First-principles data

crystal & symmetry & case & theory & remark & result & lab value \\
\hline
chalcopyrite lithium indium telluride & - & - & SCAN & doubtful: it includes the strain energy of another functional's geometry & formation energy per atom -0.72 eV atom⁻¹ & - \\
InGaAlP3 & P3m1 & - & RPBE+D3 & - & electron effective mass m* 0.13 mₑ & - \\
ordered Ta₀.₅Nb₁.₅CN & I4/mmm, #139 & - & PET-OMAD-S (machine-learned potential) & - & shear sound speed (polycrystalline) 3.979 km/s; elastic-constant Debye temperature T_D 598.3 K & - \\
ordered W₀.₅Mo₀.₅S₁.₅Se₀.₅ & Pm, #6 & 2D sheet, 2 layers & GLLB-SC & - & hole effective mass (harmonic mean over directions) 1.110 mₑ & - \\
ordered Sn₀.₅Si₀.₂₅Ge₀.₂₅SSe & C2, #5 & - & GLLB-SC & - & electron effective mass m* 0.35 mₑ & - \\
HfWC & P3m1, #156 & - & r2SCAN meta-GGA & - & a-axis lattice constant 3.111 Å; c 5.002 Å & - \\
GeSi2O6 & C2 & neutral Ge vacancy, 36-atom cell & HSE06@PBE & - & calculated largest gap near E_F 3.685 eV; calculated gap between the highest occupied and lowest unoccupied levels 1.091 eV; net spin magnetic moment per cell 4 μB; highest spin moment of any atom 0.537 μB & - \\
ordered Si₀.₅Ge₀.₅ & P6̄m2, #187 & - & PBEsol0 & - & calculated minimum vertical band gap 1.734 eV & - \\
PbSnSSe(112̄0) slab & R3m, #160 & 4.3 Å film & r2SCAN meta-GGA & doubtful: it includes the strain energy of another functional's geometry & specific surface energy 0.17 J/m² & - \\
AlInN2 & R3m & neutral Al-on-In antisite, 28-atom cell, from the pure elements & DFT (PBEsol) & - & energy of formation -3.25 eV & - \\
NbMnGe₄(100) slab & C2/m, #12 & 4.2 Å film & DFT (PBE) & - & specific surface energy 0.89 J/m² & - \\
sulvanite-type copper tantalum sulfide & - & - & r2SCAN meta-GGA & - & maximum zone-centre phonon frequency ω_max of the modelled cell 420.3 cm-1 & - \\
ordered AlAs₀.₇₅P₀.₂₅ & P4̄3m, #215 & - & revPBE+D3(BJ) & - & Vickers hardness predicted by an empirical model 6.369 GPa; aggregate compressional wave velocity V_P 6.267 km/s; shear sound speed (polycrystalline) 3.484 km/s; elastic-constant Debye temperature T_D 414.0 K & - \\
CuAu-I-type GaSb₀.₅As₀.₅ & - & - & vdW-DF-cx & - & V/N 26.5 Å3/atom & - \\
Cu₂Zn(100) slab & C2/m, #12 & 7.9 Å film & DFT (PBE) & - & ⟨d_NN⟩ 2.522 Å; slab thickness d between the centres of the outermost atoms 6.420 Å; shortest interatomic contact 2.499 Å & - \\
SnF2 & Fm-3m & - & DFT-LDA & - & V/N 15.5 Å3/atom & SnF2 (P212121): volume = 18.11 Å³/atom (diffraction) \\